DFT results

r2SCAN predicts that La2LiO3H (Immm) has an average volume per atom of 12.4 Å^3/atom.
PBEsol gives Cr3Sn2Te8 (C2/m) an average volume per atom of 27.8 Å^3/atom.
TPSS predicts that Al2LuLaO6 (P4/mmm) (at 12 GPa) has an average volume per atom of 9.7 Å^3/atom.
EAM (force field) predicts that CoPt4Fe5 (P4/mmm) has an average volume per atom of 12.5 Å^3/atom.
PET-OMat-S (machine-learned potential) gives CdGePBi (I212121) an average volume per atom of 29.1 Å^3/atom.
r2SCAN gives Ga4B3As7 (R3m) an average volume per atom of 18.8 Å^3/atom.
r2SCAN+rVV10 gives TiMo2TaSe8 (P-6m2) an average volume per atom of 21.6 Å^3/atom.
MACE-MPA-0 (machine-learned potential) predicts that Sc4HfNi5 (P4/mmm) has an average volume per atom of 16.1 Å^3/atom.
r2SCAN gives chalcopyrite InLiSe2 an average volume per atom of 26.3 Å^3/atom.
PBEsol gives Mg2Hg2ZnTe5 (I-4m2) (-1% biaxial strain in the (001) plane) an average volume per atom of 32.5 Å^3/atom.
PBEsol gives NbRu (P4/nmm) an average volume per atom of 15.6 Å^3/atom. Measurements on NbRu (P4/mmm) find a volume of 15.88 Å³/atom (diffraction).
vdW-DF-cx gives KNa4Cl5 (Immm) an average volume per atom of 24.7 Å^3/atom.